DFT results

Within r2SCAN shifted to the HSE06 gap, rhombohedral Rb$_{2}$AgNp$_{3}$O$_{12}$ [#166] is found to have a refractive index extrapolated to infinite wavelength of 2.17, an ε$_{∞}$ of 4.70, a real part of the complex refractive index at 589 nm of 2.33, a birefringence in the long-wavelength limit of 0.066, a 589 nm birefringence of 0.152 and a direct absorption onset at α = 1 μm⁻¹ of 2.69 eV.

Within r2SCAN+rVV10 shifted to the HSE06 gap, orthorhombic La$_{2}$MnSnSe$_{5}$ [#36] is found to have a refractive index extrapolated to infinite wavelength of 3.13, an ε$_{∞}$ of 9.81, a real part of the complex refractive index at 589 nm of 3.85, a birefringence in the long-wavelength limit of 0.010, a 589 nm birefringence of 0.128 and a direct absorption onset at α = 1 μm⁻¹ of 1.60 eV.

Cs3ZnBr5 [I4/mcm] was studied in r2SCAN+rVV10 shifted to the HSE06 gap, where its refractive index extrapolated to infinite wavelength equals 1.73, its ε$_{∞}$ equals 2.99, its real part of the complex refractive index at 589 nm equals 1.76, its birefringence in the long-wavelength limit equals 0.000, its 589 nm birefringence equals 0.000 and its ν$_{d}$ equals 36. As measured, it has a refractive index of 1.686 (at 589 nm, greatest principal value).

Within r2SCAN+rVV10 shifted to the HSE06 gap, monoclinic Ba$_{2}$Sr$_{3}$CaTe$_{6}$ [#12] is found to have a refractive index extrapolated to infinite wavelength of 2.35, an ε$_{∞}$ of 5.53, a real part of the complex refractive index at 589 nm of 2.54, a birefringence in the long-wavelength limit of 0.004, a 589 nm birefringence of 0.006 and a direct absorption onset at α = 1 μm⁻¹ of 2.95 eV.